First-principles data

We ran DFT-HSE06 on trigonal Mg6SSe4Te (No. 156) and found that its calculated band gap is 2.29 eV.
We ran MS2 on an atomically thin sheet of TlGeTe and found that its calculated band gap is 0.00 eV.
We ran PBEsol+U on HfTiO4 (Cmmm) and found that its calculated band gap is 2.45 eV. In experiments on HfTiO4 (orthorhombic, Pbcn), the optical gap is 3.42 eV (film, as deposited, indirect allowed transition, XPS Hf:Ti 0.48:0.52, optical absorption).
We ran DFT-PBE on orthorhombic TaRuIrCo (No. 47) (ε_[010] = +1.2%, uniaxial) and found that its calculated band gap is 0.00 eV.
When rhombohedral BAlAsBi (No. 160) (at the lattice parameters of BAlAsSb) is calculated with MS2, the calculated band gap is 0.69 eV.
We ran DFT-PBE on Sr2ZrNbO6 (P4/mmm) (at 4.5 GPa) and found that its calculated band gap is 0.00 eV.
We ran revPBE+D3(BJ) on monoclinic InGa2AlO6 (No. 8) and found that its calculated band gap is 2.15 eV.
We ran HSE06@PBE on GePbO2 (P4mm) (at 3 GPa) and found that its calculated band gap is 1.21 eV.
When monoclinic HfTi3Si3Ge (No. 6) (ε_[001] = +1%, uniaxial) is calculated with DFT-PBE, the calculated band gap is 0.00 eV.
When orthorhombic In2SeS (No. 31) (-1.6% isotropic strain within the (001) plane) is calculated with HSE06@PBE, the calculated band gap is 1.66 eV.
When matlockite-type BaFBr (P4/nmm) is calculated with GW (G0W0@PBE), the calculated band gap is 7.29 eV. As measured, it has an optical gap of 7.6 eV (excitation spectrum threshold).
When YTaO4 (I-4m2) (+1.6% biaxial strain in the (001) plane) is calculated with DFT-PBEsol, the calculated band gap is 2.41 eV. Measurements on YTaO4 (P2/c) find an optical gap of 5.1 eV (at an unstated temperature, from absorption and luminescence, on a powder).
When cubic Sc3BSn (No. 221) (at the lattice parameters of Sc3BPb) is calculated with DFT-HSE06, the calculated band gap is 0.00 eV.
When Ag2HgGe (F-43m) is calculated with DFT-PBEsol, the calculated band gap is 0.00 eV.
When orthorhombic HfZrW2O8 (No. 21) is calculated with SCAN, the calculated band gap is 0.00 eV.
We ran DFT-PBE on hexagonal HfZrN2 (No. 187) (+1.5% isotropic strain within the (0001) plane) and found that its calculated band gap is 0.00 eV.
We ran DFT-r2SCAN on hexagonal WN2 (No. 187) and found that its calculated band gap is 1.25 eV.
We ran DFT-r2SCAN on Ag4CuAuIn2 (Pmm2) and found that its calculated band gap is 0.00 eV.
When monoclinic SiBr3 (No. 12) (under +1.12% shear between [100] and [010]) is calculated with DFT-r2SCAN, the calculated band gap is 4.52 eV.
We ran DFT-PBEsol on monoclinic SnSi2O6 (No. 5) and found that its calculated band gap is 3.32 eV.
When rhombohedral CsBiF4 (No. 166) (under +1.5% shear between [0001] and [1-100]) is calculated with HSE06@PBE, the calculated band gap is 6.05 eV.
When tetragonal Zr2PtAg (No. 123) (at the lattice parameters of Zr2PtCu) is calculated with DFT-r2SCAN, the calculated band gap is 0.00 eV.
When tetragonal BaSrMoWO8 (No. 82) (at the lattice parameters of BaCaMoWO8) is calculated with DFT-PBE, the calculated band gap is 4.04 eV.
When rhombohedral Zn2PI (No. 160) (under an applied pressure of 1.5 GPa) is calculated with HSE06@PBE, the calculated band gap is 1.86 eV.